trigonal CuRh in P-3m1, on the lattice of RuRh
functional: DFT (PBE)
electronic DOS in a window of about ±0.2 eV centered on the Fermi energy: 1.185 states/eV per atom
average v_F: 3.153 10⁵ m/s

tetragonal GaAl2P2As in I-4m2
functional: PET-MAD-S 1.6 (machine-learned potential)
average volume per atom: 21.2 Å³/atom

trigonal CaSn2Sb2 in P-3m1
functional: DFT (PBEsol)
ΔE_f: -0.26 eV per atom

SiC in P-6m2, -1.5% biaxial strain in the (0001) plane
functional: GFN1-xTB (tight binding)
remark: doubtful: it relaxed to a cell whose proportions differ from the given one's by over 8%
strain energy per atom: 14.71 meV per atom
average in-plane stress (σ_xx + σ_yy)/2 (tensile > 0): -10.23 GPa

tetragonal WRuN in P4/nmm
functional: PET-OMat-S (machine-learned potential)
elastic stiffness constant C44: 78.54 GPa
Poisson's ratio from the Hill-averaged bulk and shear moduli: 0.312
longitudinal wave speed c_L in a polycrystal: 5.995 km/s
v_t (polycrystal): 3.131 km/s
θ_D from elastic constants: 460.0 K

antifluorite Li2S in Fm-3m, +1.2% biaxial strain in the (111) plane
functional: HSE06@PBE
theoretical lowest direct band-gap energy E_dir: 5.252 eV

tetragonal NbWC in P4/nmm
functional: r2SCAN+SOC
average volume per atom: 13.1 Å³/atom

wurtzite BeTe in P63mc
functional: DFT (PBEsol)
remark: without LO-TO splitting
highest phonon wavenumber at q = 0 (without LO–TO splitting): 510 cm-1
expt.: BeTe (F-43m): highest zone-centre phonon 461 cm⁻¹ (film, Raman scattering)

zinc-blende AlP in F-43m
functional: PBEsol+D3(BJ)
average volume per atom: 20.1 Å³/atom

VFeSb in F-43m
functional: rSCAN
average volume per atom: 15.9 Å³/atom

cubic ZrLi in Pm-3m
functional: r2SCAN meta-GGA
electronic DOS in a window of about ±0.2 eV centered on the Fermi energy: 0.978 states/eV per atom
average v_F: 3.327 10⁵ m/s
direction-averaged Drude plasma frequency: 4.174 eV
product of resistivity and electron mean free path, averaged over directions: 10.72 10⁻¹⁶ Ω m²

cubic BAs in F-43m, -2.25% uniaxial strain along [110]
functional: r2SCAN meta-GGA
theoretical lowest direct band-gap energy E_dir: 3.073 eV
expt.: unstrained BAs (F-43m): smallest direct gap 4.12 eV (298 K, ellipsometry)